DFT results

Task: estimate the r2SCAN result for Mo substituting for V in VW2GeSi5 in I4mm (1 in 4).
Answer: energy of substitution -0.08 eV

Task: estimate the HSE06 result for an In_Au center (12-fold site) in MgAu5Al in P4/mmm (substitution level 1/20) (remark: doubtful).
Answer: DOS within ~0.4 eV of EF 0.227 states/eV per atom

Q: What does r2SCAN give for the Al2Ge2O7(010) surface in P21/c (4.8 Å thick film)?
A: The average distance from each atom to its closest neighbor is 1.774 Å, the geometric slab thickness excluding atomic radii is 3.854 Å and the shortest nearest-neighbor distance is 1.745 Å.

Q: What does r2SCAN give for the (110) surface of HfZr4C4N in I4/mmm (7.0 Å film)?
A: The average distance from each atom to its closest neighbor is 2.267 Å, the geometric slab thickness excluding atomic radii is 4.692 Å and the shortest nearest-neighbor distance is 2.156 Å.

Task: estimate the HSE06 result for a Ga_Hg center (site 1 of 2) in BeHg6Te7 in R3 (substitution level 1/12).
Answer: computed width of the largest electronic gap close to EF 0.322 eV and computed occupied-unoccupied gap 0.000 eV

Task: estimate the HSE06 result for the (001) surface of KTlCl4 in I41/a (11.3 Å film).
Answer: computed direct band gap 4.056 eV

Q: What does PBEsol give for a (110) film of Ta3W (approx. thickness 9 Å, Re instead of the outermost W)?
A: The average distance from each atom to its closest neighbor is 2.709 Å, the thickness t measured between outermost atomic centres is 6.843 Å and the nearest-neighbour distance from a substitution site to the rest of the slab is 2.632 Å.

Q: What does LDA give for the ZrNiGe(001) surface in Pnma (7.3 Å thick film)?
A: The DOS within ~0.2 eV of EF is 0.836 states/eV per atom.

Q: What does HSE06 give for Co2B in I4/mcm (remark: doubtful: the cells may be in different spin or electronic states, so their differences needn't come from the stated change)?
A: The DOS within ~0.4 eV of EF is 0.236 states/eV per atom, the spin polarization ratio near the Fermi energy is -23.76 % and the highest spin magnetic moment among all atomic sites is 1.673 Bohr magnetons.
Experiment gives Co2B (I4/mcm) an ordered moment of 0.76 μB (tetragonal I4/mcm, for Co, magnetization).

Q: What does PBEsol give for the Hf2NiGeSi(010) surface in C2/m (3.9 Å thick film)?
A: The DOS within ~0.2 eV of EF is 0.821 states/eV per atom.

Task: estimate the r²SCAN+D4 result for a neutral Se-on-S antisite (site 1 of 2) in Zn6S5Se in P31m (36-atom cell, from the pure elements).
Answer: E_f 0.49 eV

Q: What does r2SCAN give for TaPt9Cu2 in P4/mmm?
A: The unit cell dimension a is 3.913 Å and the c lattice constant is 11.62 Å.